First-principles data

- SrSe (space group Fm3̄m), +1.2% shear strain between [001] and [110]: HSE06@PBE computed E_gap 2.98 eV [measured: unstrained SrSe (Fm-3m): band gap 3.81 eV (single crystal, optical spectra)]
- zincblende HgSe, +0.75% biaxial strain in the (001) plane: PBEsol computed E_gap 0.00 eV [measured: unstrained HgSe (F-43m): band gap 0.0 eV (zero-gap material)]